Task: estimate the rVV10 result for PbZnTe2 in R3m.
Answer: mean atomic volume 35.8 Å3/atom

Task: estimate the GGA-PBEsol result for tetragonal ordered RhIn₀.₂Al₀.₈(1 1 0) surface in #123 (t_film = 8.4 Å).
Answer: density of states within about 0.2 eV of the Fermi energy 0.461 states/eV per atom

Q: What does r²SCAN give for a (001) film of Cu₂Al (film thickness ~11 Å)?
A: The density of states within about 0.2 eV of the Fermi energy is 0.259 states/eV per atom.

Q: What does HSE give for rhombohedral RbMoCl₆ in #166?
A: The largest atomic spin magnetic moment is 0.871 μB.

Task: estimate the HSE result for tetragonal In₂GaTe₂Se(1 0 0) surface in #107 (t_film = 6.3 Å).
Answer: theoretical VBM–CBM gap 0.00 eV

Task: estimate the DFT-LDA result for the (110) surface of Al2PSb in I-42d (10.3 Å film).
Answer: valence band maximum below the vacuum level 5.43 eV

Q: What does r2SCAN+D3(BJ) give for substitutional zirconium on the titanium site (ZrTi) (3-fold site) in trigonal Ti₂Mo₂S₇Te in #156 (site fraction 1/8)?
A: The lattice parameter along the a axis is 3.262 Å, the lattice parameter c is 25.22 Å, the mean dopant-site bond length (CN = 3) is 2.445 Å and the volumetric strain based on volume per atom is 0.791 %.

Task: estimate the HISS result for tetragonal Au₃Ag₅(1 0 0) surface in #119 (t_film = 10.2 Å) (remark: doubtful: it includes the strain energy of another functional's geometry).
Answer: surface energy per unit area 0.92 J m-2

Q: What does r2SCAN+D3(BJ) give for a sheet of monoclinic WMoSSe₃ in #10 (1 monolayer) (remark: doubtful)?
A: The valence band maximum below the vacuum level is 5.40 eV.

Task: estimate the GGA-PBEsol result for Li substituting for Nb in NbIr3 in Pm-3m (1 in 8) (remark: doubtful).
Answer: ΔE_sub 2.33 eV

Q: What does PET-OMAD-S (machine-learned potential) give for monoclinic Ta₉Nb₂ in #12 (remark: without LO-TO splitting)?
A: The maximum zone-center phonon frequency (no LO-TO splitting) is 174 cm-1.

Task: estimate the GGA-PBEsol result for KAgF3 in I4/mcm.
Answer: theoretical VBM–CBM gap 0.00 eV

Q: What does r²SCAN give for a neutral fluorine monovacancy (VF) (7-fold site) in hexagonal Pb₇F₁₂Cl₂ in #174 (42-atom host supercell, chemical potentials taken from the elemental phases)?
A: The formation energy is 5.16 eV.

Q: What does GGA-PBEsol give for L21 MnPd₂In(1 1 0) surface (t_film = 4.5 Å)?
A: The DOS spin polarization near EF is 9.07 % and the largest atomic spin magnetic moment is 4.095 μB.

Q: What does r²SCAN give for triclinic ScAlGa₂Nb₄O₁₆ in #1?
A: The mean interatomic distance between aluminum and its 6 nearest neighbouring atoms is 1.937 Å.

In experiments on LiSbF6 (R-3), a = 5.18, c = 13.6 Å (single crystal, single-crystal XRD).
Task: estimate the r²SCAN result for rhombohedral LiSbF₆ in #148 (remark: doubtful).
Answer: lattice parameter along the a axis 5.085 Å

Q: What does r2SCAN+D3(BJ)-ATM give for Hf3Ir3GaGe2 in P-62m?
A: The density of states within about 0.2 eV of the Fermi energy is 0.344 states/eV per atom.

Q: What does GGA-PBEsol give for orthorhombic Cd₄HgS₄Te in #44?
A: The Debye temperature from elastic constants is 188.9 K.

As measured, LaTiO3 (Pm-3m) has a volume of 12.05 Å³/atom (diffraction).
Task: estimate the r²SCAN result for LaTiO3 in C2/m.
Answer: mean atomic volume 15.1 Å3/atom

Task: estimate the HSE result for rhombohedral CaZnSbH in #160.
Answer: theoretical Eg (direct) 1.800 eV

Task: estimate the GGA-PBEsol result for substitutional thallium on the aluminum site (TlAl) (site 3 of 5) in tetragonal ordered LaGa₀.₅Al₃.₅ in #115 (2.86% Tl substitution).
Answer: lattice parameter along the a axis 4.352 Å, lattice parameter c 11.03 Å, mean dopant-site bond length (CN = 4) 2.726 Å and volumetric strain based on volume per atom 1.087 %

Task: estimate the GGA-PBEsol result for substitutional tin on the indium site (SnIn) (site 1 of 4) in rhombohedral In₄Al₃PAs₆ in #160 (site fraction 1/12) (remark: doubtful: it relaxed to a cell whose proportions differ from the given one's by over 8%).
Answer: ΔE_sub 0.83 eV

Q: What does PET-OMat-S (machine-learned potential) give for TiSn2S2Se4 in C2/m (remark: doubtful: it includes the strain energy of another functional's geometry)?
A: The formation enthalpy is -0.55 eV atom⁻¹.

Q: What does r²SCAN give for monoclinic Zn₄SiGe₃O₁₂ in #8?
A: The formation enthalpy is -1.92 eV atom⁻¹.

Task: estimate the r²SCAN result for a neutral Li interstitial in Cd2Hg3ZnSe6 in P3m1 (36-atom cell, from the pure elements) (remark: doubtful).
Answer: formation energy -0.70 eV

Q: What does HISS give for the (10-11) surface of Ti10Sn7 in P-31m (8.7 Å film) (remark: doubtful: it includes the strain energy of another functional's geometry)?
A: The surface energy per unit area is 1.48 J m-2.

Task: estimate the MS1 result for a neutral rhodium monovacancy (VRh) in orthorhombic RhCu₅ in #65 (calculated in a cell of 36 atoms).
Answer: density of states within about 0.4 eV of the Fermi energy 0.517 states/eV per atom

Task: estimate the HSE result for a neutral interstitial hydrogen atom (Hᵢ) in triclinic Na₂SVO₄F₃ in #2 (calculated in a cell of 44 atoms).
Answer: cell spin magnetic moment 9 μB

Task: estimate the GGA-PBEsol result for a neutral selenium monovacancy (VSe) (site 5 of 7) in rhombohedral ordered ZnS₀.₁₂₅Se₀.₈₇₅ in #160 (48-atom host supercell, chemical potentials taken from the elemental phases).
Answer: formation energy 3.44 eV

Task: estimate the DFT-LDA result for the (100) surface of Ca2Hf3O8 in C2/m (10.5 Å film).
Answer: valence band maximum below the vacuum level 4.52 eV

Task: estimate the r²SCAN result for orthorhombic ZrNb₂VN₄(1 0 0) surface in #44 (t_film = 4.5 Å).
Answer: density of states within about 0.2 eV of the Fermi energy 0.739 states/eV per atom

Task: estimate the HSEsol result for monoclinic Zr₂Pt₂Ga(1 0 0) surface in #15 (t_film = 4.4 Å).
Answer: work function Φ 3.60 eV